Calculated properties

zircon-type CaCrO4 by HSE06 -> calculated Eg (direct) 3.84 eV, D_calc 3.15 g/cc, energy above the convex hull of competing phases -94 meV per atom; vs measured: density 3.12 g/cm³
Mg2ZnN2 (I4/mmm) by HSE06 -> calculated Eg (direct) 1.43 eV
Ag2ZnGeTe4 (I-42m) by HSE06 -> calculated Eg (direct) 0.32 eV, calculated band gap including spin-orbit coupling 0.06 eV
MgCdSi2P4 (I-4) by HSE06 -> calculated Eg (direct) 2.09 eV, calculated band gap including spin-orbit coupling 2.08 eV
GdCl3 (C2/m) by HSE06 -> calculated Eg (direct) 6.03 eV
cubic Li3Sb, NM calculation by r2SCAN+rVV10 -> calculated Eg (direct) 3.06 eV; vs measured: Li3Sb (Fm-3m): smallest direct gap 3.1 eV (film, optical)
GaAl4Sb5 (Imm2) by HSE06 -> calculated Eg (direct) 1.81 eV, calculated band gap including spin-orbit coupling 1.35 eV; vs measured: Al0.8Ga0.2Sb (alloy, F-43m): band gap 1.49 eV (300 K, cast ingot, p-type 8.6e17 to 2.8e18 cm-3, optical)
Ag8Hg3Sn4TaSe16 (P1) by HSE06 -> calculated Eg (direct) 0.47 eV